crystal, symmetry, system, method, remark, result, measured
rock-salt caesium chloride, -, at 2 gigapascals, PBEsol, -, theoretical smallest direct gap 5.125 eV, CsCl (Pm-3m) at ambient pressure: band gap = 8.2 eV
WNBr, P-6m2, -, rVV10, -, density of states within about 0.2 eV of the Fermi level 0.821 states/eV per atom, -
hcp iridium, P63/mmc, -, r2SCAN, without LO-TO splitting, highest zone-center phonon frequency 193 cm⁻¹, -
LiBaAs, P-6m2, -, PET-MAD-S 1.6 (machine-learned potential), without LO-TO splitting, highest zone-center phonon frequency 345 cm⁻¹, -
SnGeSi, Imm2, (100) plane strained biaxially by +1.6%, PBEsol, -, volume 26 Å³ per atom, -
ordered W0.375Mo0.625, C2, (001) plane strained biaxially by -2.4%, r2SCAN, doubtful, energy relative to the unstrained cell 30.54 meV/atom, -
Cu3FeSb2, P4mm, -, r2SCAN, -, net magnetic moment 0.5 μB per atom, -
ordered Ta0.5Nb0.5N, C2/m, -, RPBE, -, density of states within about 0.2 eV of the Fermi level 0.318 states/eV per atom, -
rhombohedral germanium monoselenide, R3m, -, r2SCAN, -, volume 23 Å³ per atom, GeSe (Pnma): volume = 22.57 Å³/atom (diffraction)
ZnAl2P2I2, R3m, at 2 gigapascals, rVV10, -, volume 26 Å³ per atom, -
GeSb2S4, -, "sheet, +2.4% uniaxial strain in its plane, at right angles to a shortest lattice vector, other dimensions held", r2SCAN+rVV10, doubtful, electron affinity 5.1 eV, -
ordered ScIn1.5Ga1.5O6, R3, -, MACE-MPA-0 (machine-learned potential), -, formation energy -2.3 eV per atom, -
NiAs-type niobium(II) sulfide, -, (0001) plane strained biaxially by +3%, CHGNet 0.3.0 (machine-learned potential), -, lowest optical phonon at the zone centre (negative if imaginary) -108.8 cm⁻¹, -
VSSe, P-3m1, using the TiSSe cell parameters, vdW-DF-cx, -, net magnetic moment 0.2 μB per atom, -
anatase-type stannic oxide, -, +1% [001] uniaxial strain, LDA, -, lattice constant a 3.966 Å; lattice constant c 10.31 Å; density 6.171 g/cm³; mean distance to the nearest neighbour 2.044 Å; shortest distance from O to its first shell of neighbours 2.044 Å; longest distance from O to its first shell of neighbours 2.081 Å, "unstrained SnO2 (cassiterite, tetragonal, P42/mnm): density = 6.992 g/cm³ (X-ray)"
Ba2TiSnO6, P4/mmm, "uniaxial strain ∥ [100]: +1.5%, transverse dimensions constant", PBEsol, -, "energy relative to the unstrained cell 2.394 meV/atom; uniaxial stress, positive in tension 4.065 GPa", -